r²SCAN predicts that AlTaO4 [Pbcn] has a lattice constant a of 4.475 Å, a lattice constant b of 11.30 Å and a lattice constant c of 4.758 Å. In the lab, it shows a = 4.473, b = 11.308, c = 4.775 Å (diffraction, on the paper's own axes). r²SCAN gives As incorporated on the S sublattice (As_{S}) (site 4 of 5) in a sheet of Nb₂W₂MoS₁₀ (substitution level 1/20) a lattice constant a of 3.267 Å, a lattice constant b of 14.27 Å, a height between the outermost atoms of 3.315 Å, a mean distance from the doped site to its 3 nearest neighbours of 2.581 Å and a change in area per atom of 0.348 %. GGA-PBE predicts that GaAl₂PAs₂ [I4̄m2] has a lattice constant a of 4.008 Å and a lattice constant c of 16.93 Å. GGA-PBEsol predicts that CoNiCuAl [I4̄m2] has a lattice constant a of 3.600 Å and a lattice constant c of 6.917 Å. r²SCAN predicts that Bi incorporated on the Ta sublattice (Bi_{Ta}) in TaNbVN₃ [R3] (substitution level 1/4) has a lattice constant a of 5.049 Å, a lattice constant c of 8.587 Å, a mean distance from the doped site to its 6 nearest neighbours of 2.394 Å and a change in volume per atom of 3.822 %. r²SCAN gives GeSi₂ [P3m1] a lattice constant a of 3.896 Å, a lattice constant c of 9.535 Å, a density of 3.412 g/cm³, a mean distance to the nearest neighbour of 2.375 Å and a shortest distance between two atoms other than H of 2.352 Å. r²SCAN gives Ga substituting for Hg in CdHgTe2 [R3m] (1 in 7) a lattice constant a of 4.647 Å, a lattice constant c of 22.66 Å, a mean distance from the doped site to its 4 nearest neighbours of 2.694 Å and a change in volume per atom of -0.296 %. GGA-PBEsol predicts that Hf₂BO [R3̄m] has a lattice constant a of 3.308 Å, a lattice constant c of 15.96 Å, a density of 12.65 g/cm³, a mean distance to the nearest neighbour of 2.314 Å and a mean distance from B to its 6 nearest neighbours of 2.302 Å. GGA-PBE predicts that a sheet of TiSnS2Se2 has a lattice constant a of 3.579 Å, a lattice constant b of 6.497 Å, a mean distance to the nearest neighbour of 2.518 Å, a height between the outermost atoms of 3.131 Å and a mean distance from S to its 2 nearest neighbours of 2.457 Å. GGA-PBE predicts that B incorporated on the C sublattice (B_{C}) (site 1 of 6) in SnSi₅C₆ [P3m1] (substitution level 1/18) has a lattice constant a of 3.182 Å, a lattice constant c of 15.80 Å, a mean distance from the doped site to its 4 nearest neighbours of 1.973 Å and a change in volume per atom of 1.147 %. GGA-PBEsol gives In₂NAs [Pmc2₁] a lattice constant a of 3.888 Å, a lattice constant b of 6.788 Å, a lattice constant c of 6.379 Å, a density of 6.284 g/cm³, a mean distance to the nearest neighbour of 2.292 Å and a mean distance from In to its 2 nearest neighbours of 2.205 Å. GGA-PBEsol predicts that Sb incorporated on the Hf sublattice (Sb_{Hf}) (site 1 of 2) in Hf₂MoSiC₄ [P3m1] (substitution level 1/8) has a lattice constant a of 3.364 Å, a lattice constant c of 11.04 Å, a mean distance from the doped site to its 4 nearest neighbours of 2.187 Å and a change in volume per atom of 0.140 %. GGA-PBEsol gives Ta₂NbVO₁₀ [Pm] a lattice constant a of 5.543 Å, a lattice constant b of 3.486 Å, a lattice constant c of 11.88 Å, a density of 4.816 g/cm³, a mean distance to the nearest neighbour of 1.816 Å and a β of the conventional cell of 91.17 °. GGA-PBE gives a (100)-oriented slab of Al₂Cu (~9 Å thick) a lattice constant a of 4.839 Å, a lattice constant b of 6.080 Å, a mean distance to the nearest neighbour of 2.487 Å and a height between the outermost atoms of 7.328 Å. r²SCAN gives Ga2In3As5 [R3m] a lattice constant a of 4.198 Å, a lattice constant c of 51.51 Å, a density of 5.441 g/cm³, a mean distance to the nearest neighbour of 2.529 Å and a shortest distance between two atoms of 2.449 Å. GGA-PBE gives Pb incorporated on the In sublattice (Pb_{In}) in InN (with 12.5% lead) a lattice constant a of 3.609 Å, a lattice constant c of 5.858 Å, a mean distance from the doped site to its 4 nearest neighbours of 2.276 Å and a change in volume per atom of 2.820 %. GGA-PBEsol predicts that Zr₄CN₃ [C2/m] has a lattice constant a of 12.24 Å, a lattice constant b of 3.189 Å, a lattice constant c of 5.519 Å, a density of 7.231 g/cm³, a mean distance to the nearest neighbour of 2.275 Å and a β of the conventional cell of 116.7 °. GGA-PBE gives wurtzite ZnS [P63mc] a lattice constant a of 3.845 Å, a lattice constant c of 6.306 Å, a density of 4.008 g/cm³, a mean distance to the nearest neighbour of 2.357 Å and a shortest distance between two atoms of 2.357 Å. Measurements on it find a = 3.811, c = 6.234 Å (wurtzite, from (10-10) surface unit mesh, LEED intensity analysis) and a density of 4.09 g/cm³ (wurtzite 2H, X-ray density). PBE+D3(BJ) predicts that I substituting for Se in Sn3S4Se2 [P-3m1] (12.5% I) has a lattice constant a of 3.737 Å, a lattice constant c of 17.95 Å, a mean distance from the doped site to its 3 nearest neighbours of 3.035 Å and a change in volume per atom of 2.571 %. GGA-PBEsol gives hcp Ge [P63/mmc] a lattice constant a of 2.913 Å, a lattice constant c of 4.998 Å, a density of 6.569 g/cm³, a mean distance to the nearest neighbour of 2.913 Å and a shortest distance between two atoms of 2.913 Å. As measured, Ge (Fd-3m) has a density of 5.323 g/cm³ (at STP). r²SCAN predicts that B incorporated on the Al sublattice (B_{Al}) (next to 4 Ag and 8 Al) in Ag₃Al₄ [I4/mmm] (substitution level 1/20) has a lattice constant a of 2.866 Å, a lattice constant c of 28.15 Å, a mean distance from the doped site to its 12 nearest neighbours of 2.958 Å and a change in volume per atom of 0.570 %. r²SCAN gives CuSn4 [Ccce] a lattice constant a of 6.318 Å, a lattice constant b of 12.08 Å, a lattice constant c of 6.298 Å, a density of 7.442 g/cm³, a mean distance to the nearest neighbour of 2.777 Å and a mean distance from Cu to its 8 nearest neighbours of 2.781 Å. GGA-PBE predicts that Al incorporated on the Si sublattice (Al_{Si}) in LaPd₂Si₂ [I4/mmm] (10% Al doping, +1.5% biaxial strain in the (001) plane) has a lattice constant a of 4.369 Å, a lattice constant c of 9.903 Å, a mean distance from the doped site to its 5 nearest neighbours of 2.557 Å and a change in volume per atom of 0.639 %. r²SCAN gives WRuSi [P31m] a lattice constant a of 6.167 Å and a lattice constant c of 3.807 Å. r²SCAN predicts that Cd substituting for In (next to 3 As and 1 Sb) in InAlSbAs [P3m1] (1 in 9) has a lattice constant a of 4.289 Å, a lattice constant c of 21.58 Å, a mean distance from the doped site to its 4 nearest neighbours of 2.672 Å and a change in volume per atom of -0.840 %. GGA-PBEsol gives Ga incorporated on the Hg sublattice (Ga_{Hg}) (next to 3 Se and 1 Te) in ordered HgSe₀.₅Te₀.₅ [R3m] (substitution level 1/14) a lattice constant a of 4.465 Å, a lattice constant c of 21.93 Å, a mean distance from the doped site to its 4 nearest neighbours of 2.539 Å and a change in volume per atom of -0.752 %. r²SCAN predicts that CsI₃ [Pnma] has a lattice constant a of 11.14 Å, a lattice constant b of 6.973 Å, a lattice constant c of 10.30 Å, a density of 4.264 g/cm³, a mean distance to the nearest neighbour of 3.158 Å and a shortest distance between two atoms of 2.886 Å. Measurements on CsI3 (Pnma) find a = 11.09, b = 6.86, c = 9.98 Å (diffraction, on the paper's own axes) and a density of 4.47 g/cm³. LDA gives Ni₂AlBi [Pmn2₁] a lattice constant a of 3.937 Å, a lattice constant b of 5.981 Å, a lattice constant c of 5.088 Å, a density of 9.795 g/cm³, a mean distance to the nearest neighbour of 2.465 Å and a mean distance from Bi to its 15 nearest neighbours of 3.054 Å. GGA-PBE predicts that N incorporated on the O sublattice (N_{O}) (site 2 of 4) in YTaO₄ [P2₁] (substitution level 1/16) has a lattice constant a of 5.189 Å, a lattice constant b of 5.238 Å, a lattice constant c of 5.478 Å, a mean distance from the doped site to its 2 nearest neighbours of 2.079 Å and a change in volume per atom of 1.104 %. r²SCAN predicts that F incorporated on the N sublattice (F_{N}) (site 3 of 3) in Ti₃CN₂ [P1̄] (substitution level 1/12) has a lattice constant a of 4.281 Å, a lattice constant b of 5.244 Å, a lattice constant c of 6.049 Å, a mean distance from the doped site to its 6 nearest neighbours of 2.319 Å and a change in volume per atom of 1.270 %. GGA-PBE predicts that Cl incorporated on the S sublattice (Cl_{S}) (site 3 of 3) in monoclinic Ga₂S₃ (substitution level 1/18) has a lattice constant a of 11.51 Å, a lattice constant b of 6.620 Å, a lattice constant c of 7.148 Å, a mean distance from the doped site to its 2 nearest neighbours of 2.375 Å and a change in volume per atom of 2.173 %. GGA-PBE predicts that Ta substituting for Ti in HfTiO4 [I-4m2] (1 in 5) has a lattice constant a of 3.936 Å, a lattice constant c of 10.17 Å, a mean distance from the doped site to its 6 nearest neighbours of 2.009 Å and a change in volume per atom of 1.539 %.